According to HSE06 with spin-orbit coupling, wurtzite BeTe [P63mc] has an offset of the lowest direct bandgap above the fundamental bandgap (HSE06 hybrid functional with spin–orbit interaction) of 0.63 eV and a spin–orbit lowering of the HSE06 gap E_g of 0.33 eV.

At the DFT-r2SCAN level, La3YSe6 [R-3] shows a shear modulus of 16 GPa and a Young's modulus E of 43 GPa.

According to r2SCAN+rVV10, Ir2As [Fm-3m] has a mean atomic volume of 16 Å3/atom.

According to DFT-r2SCAN, Ni2RuMoRe2O11F [Amm2] has an enthalpy of formation of -1.7 eV/atom.

According to r2SCAN+rVV10, ZrNF [R-3m] has a B_0 of 193 GPa.

According to DFT-r2SCAN, the (001) facet of ZnPdSe2 [P4_2/mmc] (remark: may be polar) has a surface energy per unit area of 1.4 J m-2.

At the DFT-r2SCAN level, Ta4PtZn2 [P6/mmm] shows a magnetization M of 0.0 μB per atom.

At the DFT-r2SCAN level, Ti3Os2SnO [Fd-3m] shows a volumetric mass density of 10.74 g/cm3, an energy relative to competing phases of 290 meV atom⁻¹, a cohesive energy per atom of 6.17 eV/atom and a total DOS at the Fermi energy of 0.39 per eV per atom.

At the DFT-r2SCAN level, Ba2MgAl5Si2 [P-4m2] (face: (0 0 1)) shows a surface energy γ of the (001) face with its energetically favored termination of 0.46 J m-2.

At the DFT-r2SCAN level, the (010) surface of Ga27As25N2 [P1] shows a surface energy per unit area of 0.9 J m-2.

At the DFT-r2SCAN level, Ir5B2P [I4/mcm] shows a theoretical E_gap of 0.0 eV.

At the DFT (LDA) level, TaPd3 [P6_3/mmc] shows a volumetric mass density of 14.21 g/cm3, an energy relative to competing phases of 33 meV atom⁻¹ and a total DOS at the Fermi energy of 0.50 per eV per atom.

At the DFT-HSE06 level, GaN [Pm-3n] shows a mean atomic volume of 14 Å3/atom. In experiments on GaN (P63mc), the volume is 11.52 Å³/atom (diffraction).

At the r2SCAN+rVV10 level, SrRuGe [P4/nmm] shows an enthalpy of formation of -0.5 eV/atom.

According to DFT-r2SCAN, KNa2LaPd6B2 [P6/mmm] has a theoretical E_gap of 0.0 eV.

According to HSE06+D3, (NO2)7Pd(NO)(PF6)8 [Pm] has an enthalpy of formation of -1.9 eV/atom.

According to DFT-r2SCAN, the (210) surface of RhPdP [Pnma] has a surface energy per unit area of 1.5 J m-2.

At the r2SCAN+rVV10 level, CaRh2B2 [Fddd] shows a mean atomic volume of 14 Å3/atom. Experiment gives CaRh2B2 (Fddd) a volume of 14.29 Å³/atom (diffraction).

At the DFT-r2SCAN level, RbVO2 [R-3m] shows a weighted surface energy γ̄ (Wulff shape) of 0.27 J m-2, a dominant facet family's share of the equilibrium crystal shape (ECS) area of 72 %, a flatness of the equilibrium crystal shape of 1.46, an elongation ratio of the Wulff shape of 1, an ECS sphericity of 0.83 and a formation energy of a 5 nm nanoparticle of -2.118 eV/atom.

At the the study of adsorption in HSE06+D4 (starting from r2SCAN's structures) level, the (110) surface of Ni6Pd5Ge6 [Amm2] shows a HSE06-D4 adsorption energy of CO of -1.77 eV.

According to r2SCAN+rVV10, Cs2ZrO3 [Cmme] has a mean atomic volume of 25 Å3/atom.

At the r2SCAN+U level, pyrophanite (MnTiO3) [R-3] shows a shear modulus of 69 GPa and a Young's modulus E of 183 GPa.

At the DFT-r2SCAN level, the (111) facet of L12 Ni3Pd shows a surface energy per unit area of 1.8 J m-2.

According to r2SCAN+rVV10, Cs8(SH)4(SeH)3F [Pm] has a depth of the in-gap state of the self-trapped hole of 2.14 eV and a stabilisation energy of the self-trapped hole relative to the delocalised hole of 0.87 eV.